| Formula | Space group | Case | experiment | Functional | Remark | Result |
|---|---|---|---|---|---|---|
| zinc-blende CdO | - | (110)-oriented surface, 10.8 Å thick film | bulk CdO (Fm-3m): optical gap = 2.3 eV | r²SCAN | - | theoretical electronic band gap 0.66 eV |
| YScO₃ | R3c | - | - | SevenNet-l3i5 (machine-learned potential) | - | V/N 13.2 Å³ per atom |
| ScInN₂ | P4/mmm | - | - | HSEsol | - | theoretical electronic band gap 1.34 eV |
| Heusler TiFe₂Sn | - | (110)-oriented surface, 4.2 Å thick film | - | r²SCAN | doubtful | electronic DOS in a window of about ±0.2 eV centered on the Fermi energy 1.315 states/eV per atom |
| Ga₄SeS₃ | Cm | atomically thin sheet, 3 monolayers | - | PBEsol+D3(BJ) | doubtful | ionization potential 5.65 eV |
| SnPbPt₂S₃Se₅ | - | atomically thin sheet | - | MS2 | doubtful: it includes the strain energy of another functional's geometry | formation energy -0.31 eV atom⁻¹ |
| HfZrS₄ | P2₁/m | atomically thin sheet, 1-layer-thick film | - | PBE+D3(BJ) | - | average nearest-neighbor distance ⟨dNN⟩ 2.546 Å; thickness between the outermost atoms 2.932 Å; lattice parameter a 3.632 Å; b 12.56 Å |
| VTaO₄ | Cmmm | - | - | r²SCAN | - | net spin moment 0.33 μ_B/atom |
| MnFeCo₂ | Immm | (010)-oriented surface, 8.1 Å thick film | - | PBEsol | doubtful: it includes the strain energy of another functional's geometry | surface energy per unit area 2.52 J/m2 |
| RbAuS | Cmcm | (100)-oriented surface, 16.5 Å thick film | - | PW91 | - | theoretical electronic band gap 1.88 eV |
| GaAl₄As₄P | I-4 | - | - | GFN1-xTB (tight binding) | - | V/N 22.0 Å³ per atom |
| Sb₂STe₂ | P3m1 | neutral V_Sb (site 5 of 6), supercell of 45 atoms | - | PBE+D3(BJ) | - | average nearest-neighbor outward relaxation at the defect site 0.135 Å; greatest distance moved by any host atom 0.298 Å |
| TiSn₃S₄TeSe₃ | R3m | - | - | r²SCAN | doubtful: it includes the strain energy of another functional's geometry | TiSn₃S₄Te₄–TiSn₃S₄Se₄ mixing energy (R3m endmembers as reference) 3.980 meV atom⁻¹ |
| NiCuSe2S2 | P2/m | (110) surface, 11.6 Å film | - | PBE | - | electronic DOS in a window of about ±0.2 eV centered on the Fermi energy 0.584 states/eV per atom |
| PdTeSe | P3m1 | P_Se, 16.7% P substitution | - | PBEsol | - | electronic DOS in a window of about ±0.4 eV centered on the Fermi energy 0.432 states/eV per atom |
| RuNiSi₂ | P4/mmm | - | - | PET-OMat-S (machine-learned potential) | - | elastic stiffness constant C44 71.74 GPa; Poisson's ratio (Hill) 0.357; longitudinal wave velocity of the polycrystalline aggregate 6.300 km/s; polycrystalline transverse sound velocity 2.971 km/s; elastic-constant Debye temperature TD 434.6 K |
| Ta₂O₅ | Pmmn | - | Ta2O5 (Pmmm): volume = 12.73 Å³/atom (diffraction) | PBE | - | V/N 14.2 Å³ per atom |
| Hf₃ZrPt₄Ge₄ | P-43m | - | - | HSEsol | doubtful: it includes the strain energy of another functional's geometry | ZrPtGe–HfPtGe mixing energy (F-43m endmembers as reference) -0.282 meV atom⁻¹ |
| BiSbTe₃ | P2₁/m | atomically thin sheet, 1-layer-thick film | - | r²SCAN | - | ionization potential 5.28 eV |
| Nb₂C | P-3m1 | (11-20)-oriented surface, 7.8 Å thick film | - | PBE | - | electronic DOS in a window of about ±0.2 eV centered on the Fermi energy 0.629 states/eV per atom |
| SnO2 | P3221 | neutral O vacancy, 27-atom cell, Sn-rich | - | LDA | - | defect formation energy 0.19 eV |
| GeBi₂Se₄ | R3m | atomically thin sheet, 2 monolayers | - | r²SCAN | - | theoretical electronic band gap 0.00 eV |
| Cu2HgZn | Pmmm | - | - | PBEsol | - | lowest ω_opt(Γ) (< 0 if imaginary) 83.42 cm-1 |
| Si | - | (111)-oriented surface, 9.4 Å slab, dangling bonds saturated with H | - | LAK | doubtful: it includes the strain energy of another functional's geometry | surface energy referenced to the bulk and molecular H₂ 0.037 J/m2 |
| In₃As₂Sb | P3m1 | neutral V_As (site 1 of 4), supercell of 36 atoms | - | PBEsol | - | theoretical E_LUMO − E_HOMO 0.000 eV |
| PdNiGe₂ | P2₁/m | (010)-oriented surface, 3.5 Å thick film | - | PBEsol | - | average nearest-neighbor distance ⟨dNN⟩ 2.344 Å; z_max − z_min of the slab's atomic positions 2.936 Å; shortest nearest-neighbor distance 2.290 Å |
| Si₄Ge₃C | P3m1 | - | - | rev-vdW-DF2 | doubtful: it includes the strain energy of another functional's geometry | formation energy 0.29 eV atom⁻¹ |
| Hf4ZrN5 | Immm | (010) surface, 9.1 Å film | - | PBE | - | electronic DOS in a window of about ±0.2 eV centered on the Fermi energy 0.430 states/eV per atom |
| Na₆SbBi | P-6m2 | (11-20)-oriented surface, 13.4 Å thick film | - | PBEsol | - | E_vac − E_CBM 3.50 eV |
| TiBiAlRuO₆ | R3 | - | - | r²SCAN | doubtful: it includes the strain energy of another functional's geometry | formation energy -2.18 eV atom⁻¹ |
| VW₂Si₆ | Fmmm | - | - | WC | - | electronic DOS in a window of about ±0.2 eV centered on the Fermi energy 0.316 states/eV per atom |
| CoNiCuSn | P2₁/m | - | - | r²SCAN | - | net spin moment 0.44 μ_B/atom |